compound  space group  system  functional  remark  effective mass of electrons [m_e]  experiment
triclinic C12H4P2Se2  P-1, triclinic  -  HSE06+D3(BJ)  doubtful  1.63  -
La2MoWN6  R3  on the lattice of Lu2MoWN6  DFT (PBEsol)  -  0.60  -
trigonal BeHgMgS3  P3m1, trigonal  -  DFT (r2SCAN)  -  0.22  -
fcc Ar  Fm-3m  at 6 GPa  DFT (LDA)  -  0.43  Ar (solid, Fm-3m) at ambient pressure: electron mass 0.5 m_e (from Wannier series of Xe impurity, impurity exciton spectra)
rhombohedral Zn6BeS7  R3m, rhombohedral  -  DFT (PBEsol)  -  0.19  -
monoclinic Cs2H2Te  C2/c, monoclinic  under biaxial strain of -1% in the (010) plane  r²SCAN+rVV10  -  0.56  -
trigonal ordered In0.5Ga0.5P  P3m1, trigonal  under biaxial strain of +3% in the (0001) plane, other dimensions fixed  hybrid DFT (HSE06)  -  0.17  In0.5Ga0.5P (alloy, F-43m): electron mass 0.092 m_e (film, optically detected cyclotron resonance)
monoclinic InAl5N6  P2/m, monoclinic  -  DFT (r2SCAN)  doubtful  0.37  -